{"formula": "Ra4TeSeF4", "sg": "Cmmm", "xc": "HSE06", "cell volume per atom [Å³/atom]": 28.0}
{"formula": "1T-zirconium ditelluride", "case": "ε_[11-20] = +2%, uniaxial", "xc": "BEEF-vdW", "cell volume per atom [Å³/atom]": 32.5}
{"formula": "half-Heusler AsIrTi", "xc": "vdW-DF-C09", "cell volume per atom [Å³/atom]": 17.1}
{"formula": "C2ScSe2Y3", "sg": "P3m1", "xc": "r2SCAN", "cell volume per atom [Å³/atom]": 19.3}
{"formula": "Ga3NPAs", "sg": "P3m1", "case": "at 5 GPa", "xc": "r2SCAN", "cell volume per atom [Å³/atom]": 17.1}
{"formula": "CGaHfTa", "sg": "P-3m1", "xc": "PET-MAD-S 1.6 (machine-learned potential)", "cell volume per atom [Å³/atom]": 15.2}
{"formula": "silver zinc phosphate", "sg": "I-4", "case": "-0.8% (001) biaxial strain", "xc": "r2SCAN", "cell volume per atom [Å³/atom]": 14.1, "measured": "unstrained AgZnPO4 (P21/c): volume 14.08 Å³/atom (296 K, diffraction)"}
{"formula": "HfO8Si3", "sg": "C2/m", "xc": "PET-OMAD-S (machine-learned potential)", "cell volume per atom [Å³/atom]": 8.9}
{"formula": "Lu2O3", "sg": "Pnma", "xc": "SevenNet-0+D3(BJ) (machine-learned potential)", "cell volume per atom [Å³/atom]": 11.6, "measured": "Lu2O3 (I213): volume 14.02 Å³/atom (diffraction)"}
{"formula": "CZTS", "sg": "I-4", "case": "+1.2% (001) biaxial strain", "xc": "PBEsol+D3(BJ)", "cell volume per atom [Å³/atom]": 19.1, "measured": "unstrained Cu2ZnSnS4 (I-4): volume 20.02 Å³/atom (293 K, diffraction)"}
{"formula": "AgCNO", "sg": "Cmcm", "case": "-1% (100) biaxial strain", "xc": "r²SCAN+D3(BJ)", "cell volume per atom [Å³/atom]": 14.8}
{"formula": "CNNbZr", "sg": "P4/mmm", "xc": "SCAN+rVV10", "cell volume per atom [Å³/atom]": 11.6}
{"formula": "GeO4Pt", "sg": "I41md", "xc": "r2SCAN", "cell volume per atom [Å³/atom]": 10.1}
{"formula": "AlF6Y", "sg": "Fm-3m", "xc": "PBEsol", "cell volume per atom [Å³/atom]": 15.7}
{"formula": "Pb3S4Sr", "sg": "R-3m", "case": "ε_[1-100] = -0.5%, uniaxial", "xc": "Hartree-Fock+SOC", "cell volume per atom [Å³/atom]": 29.5}
{"formula": "CoFeRhSi", "sg": "F-43m", "case": "ε_[001] = +1%, uniaxial", "xc": "r2SCAN", "cell volume per atom [Å³/atom]": 12.2}